A15 V3Sb [Pm-3n] | PET-MAD-S 1.6 (machine-learned potential) | cell volume per atom: 14.8 Å³ per atom [experimental value: volume 15.07 Å³/atom (diffraction)]
CdTeMoO₆ [P2₁2₁2, no. 18] | evGW@r²SCAN | calculated direct gap Eg,dir: 5.535 eV [experimental value: CdTeMoO6 (tetragonal, P-421m): band gap 3.59 eV]